Simulation summary

Ni2ZnSi2(0001) (P-3m1)
functional: r²SCAN
remark: on (0001), O next to Si, H to Ni
dissociative adsorption barrier of gas-phase H2O (r2SCAN): 0.02 eV
kinetic barrier to dissociation of surface-bound H2O with the r2SCAN meta-GGA: 0.35 eV
H2O dissociation TS energy (r2SCAN): 0.02 eV

HfTa2C2 (Immm)
functional: PBEsol
crystallographic density Dx: 13.93 g/cm3
energy relative to competing phases: 55 meV/atom
DOS(EF): 0.29 per eV per atom

Ba2Ag5Sn3(112) (P4mm)
functional: r2SCAN+rVV10
surface energy: 0.81 J/m^2

HoTe3 (Cmcm)
functional: r2SCAN+D3
exfoliation energy: 26.3 meV/Å²
exfoliation energy per unit area without the van der Waals term: 5.51 meV/Å²

Ca2Ag2Hg (C2/m)
functional: PBEsol
mean atomic volume: 23.7 Å^3/atom

wurtzstannite Cu2ZnGeS4
functional: HSE06
calculated Eg^dir: 1.83 eV
crystallographic density Dx: 4.31 g/cm3
energy relative to competing phases: -14 meV/atom
observed: smallest direct gap = 2.38 eV (300 K, electrolyte electroreflectance), density = 4.34 g/cm³ (orthorhombic)

Zr4SiTe2 (Pnma)
functional: r²SCAN
net magnetic moment μ: 0.00 μB per atom

RbCrF6 (R-3), start: HSE06
functional: G₀W₀@HSE06
HSE06+G0W0 band gap: 4.08 eV
spin-conserving Eg^dir (G0W0/HSE06): 4.08 eV
exchange splitting of the conduction band minimum from G0W0 on top of HSE06: 0.00 eV
valence band edge spin splitting (HSE06+G0W0): 0.00 eV